{"formula": "GeSe", "sg": "Cmc2₁", "xc": "HSE06+D3", "scattering efficiency of the strongest Raman line above 50 cm⁻¹ in HSE06 [10⁻⁹ per cm and steradian]": 18789.4, "scattering efficiency of all the Raman lines above 50 cm⁻¹, longitudinal ones aside, in HSE06 [10⁻⁹ per cm and steradian]": 70866.5, "share of the strongest Raman line in the spectrum's area, in HSE06 [%]": 27, "highest vibration at Γ, without the longitudinal shift, in HSE06 [cm⁻¹]": 219, "experiment": "GeSe (gamma, hexagonal layered, P63mc): highest zone-centre phonon 269 cm⁻¹ (Raman spectroscopy)"}
{"formula": "Bi₆Br₄O₆Te", "sg": "I4/mmm", "xc": "HSE06+D3", "remark": "relaxed again to a c axis 11% shorter than its try's", "scattering efficiency of the strongest Raman line above 50 cm⁻¹ in HSE06 [10⁻⁹ per cm and steradian]": 1157.0, "scattering efficiency of all the Raman lines above 50 cm⁻¹, longitudinal ones aside, in HSE06 [10⁻⁹ per cm and steradian]": 3539.1, "share of the strongest Raman line in the spectrum's area, in HSE06 [%]": 33, "highest vibration at Γ, without the longitudinal shift, in HSE06 [cm⁻¹]": 542}
{"formula": "ScSiTe3", "sg": "R-3", "xc": "HSE06+D3", "scattering efficiency of the strongest Raman line above 50 cm⁻¹ in HSE06 [10⁻⁹ per cm and steradian]": 6212.8, "scattering efficiency of all the Raman lines above 50 cm⁻¹, longitudinal ones aside, in HSE06 [10⁻⁹ per cm and steradian]": 16761.7, "share of the strongest Raman line in the spectrum's area, in HSE06 [%]": 37, "highest vibration at Γ, without the longitudinal shift, in HSE06 [cm⁻¹]": 535}